Simulation summary

## YSc2N3 [Cmcm], substitutional oxygen impurity at the nitrogen site (ON) (next to 5 Sc and 1 Y), 1/12 substitution
DFT-r2SCAN results
remark: doubtful
substitution energy: -3.1 eV

## TaWMoN3 [P3m1], neutral tungsten vacancy defect (VW), 24-atom supercell, elemental reference states
DFT-PBEsol results
formation energy: -0.8 eV

## In2AlGaO6 [R3]
PBEsol+D3(BJ) results
remark: doubtful
hole mass (harmonic mean over directions): 1.776 m_e

## δ′-dititanium nitride [I41/amd], neutral nitrogen vacancy defect (VN), 30-site supercell, μ_N at the N-rich limit
DFT-PBEsol results
formation energy: 4.9 eV

## Mg3ZnSe4 [Pm-3m]
DFT-PBE results
remark: doubtful
density of states within about 0.4 eV of the Fermi level: 0.065 states/eV per atom

## RuRh3 [Imm2]
LAK results
remark: doubtful: it includes the strain energy of another functional's geometry
formation energy: 0.1 eV/atom

## PbSiC2 [R3m]
DFT-PBEsol results
lattice constant a: 3.388 Å
lattice constant c: 16.85 Å
density: 7.710 g/cm³
mean distance to the nearest neighbour: 1.970 Å
shortest distance between two atoms: 1.840 Å

## Ga2OSTe [Imm2], substitutional iodine impurity at the tellurium site (ITe) (site 2 of 2), 1/6 substitution
DFT-PBE results
remark: doubtful: it includes the strain energy of another functional's geometry
substitution energy: 1.0 eV

## Cd3ZnTe4 [Cm], (010) surface, 6.8 Å film
SevenNet-l3i5+D3(BJ) (machine-learned potential) results
surface energy: 0.3 J/m2

## Mg3ZnSeS3 [Cm]
DFT-r2SCAN results
computed band gap: 3.2 eV

## GaAlAsSb [P3m1], (11-20) surface, 6.3 Å film
DFT (LDA) results
computed band gap: 0.5 eV

## orthorhombic dimolybdenum carbide, (0 1 0) facet, 6.1-Å-thick slab
revPBE results
density of states within about 0.2 eV of the Fermi level: 0.765 states/eV per atom

## CdZn3Se2Te2 [Cmm2]
PBE+D3(BJ) results
hole mass (harmonic mean over directions): 0.166 m_e

## CoCu [C2/m], (1 0 0) facet, 8.1-Å-thick slab
DFT-r2SCAN results
density of states within about 0.2 eV of the Fermi level: 0.571 states/eV per atom
spin polarisation near the Fermi level: -47.36 %
largest spin moment on one atom: 1.878 μB

## rutile titanium dioxide [P42/mnm]
DFT-PBE results
highest zone-centre vibration of the computed cell: 770.0 cm⁻¹

## α-titanium tribromide, two-dimensional structure, 1 monolayer
DFT-HSE06 results
net magnetic moment: 0.2 μB/atom

## Ti2Sn2MoSe10 [C2], sheet, 2 layers
DFT (LDA) results
remark: doubtful: the cells may differ in a second way, such as a distortion that only some of them made, so their differences needn't come from the stated change
computed band gap: 0.0 eV

## Al2PAs [R3m], (11-20) facet, 11.9-Å-thick slab
HSEsol results
computed band gap: 1.7 eV

## MgZnSe2 [P3m1], neutral Mg vacancy (site 2 of 3), 36-atom cell
DFT-PBE results
remark: doubtful: the moment doesn't fit the electron count, so bands are partly filled on this k-mesh
computed widest gap near the Fermi level: 1.359 eV
computed gap between filled and empty levels: 0.000 eV

## Hf2ZrTiCl12 [P-31m]
PBE+D3(BJ) results
remark: doubtful: the k-mesh, or the interpolation on it, may be too coarse
net magnetic moment: 0.0 μB/atom

## rocksalt titanium carbide, (1 1 0) facet, 15.3-Å-thick slab
WC results
remark: doubtful: it includes the strain energy of another functional's geometry
surface energy: 3.9 J/m2
lab value: TiC (Fm-3m): mean surface energy 1.19 J/m² (polycrystal)

## NbVO5 [Cm], (0 1 0) facet, 3.7-Å-thick slab
DFT (LDA) results
remark: doubtful: it includes the strain energy of another functional's geometry
surface energy: 0.7 J/m2

## tetragonal germanium dioxide, (1 0 0) facet, 13.3-Å-thick slab
HSE06@PBE results
computed smallest direct gap: 3.751 eV
lab value: bulk GeO2 (rutile, P42/mnm): band gap 4.68 eV (10 K, optical absorption)

## indium antimonide (InSb), (1 1 0) facet, 13.8-Å-thick slab
LAK results
remark: doubtful: it includes the strain energy of another functional's geometry
surface energy: 0.4 J/m2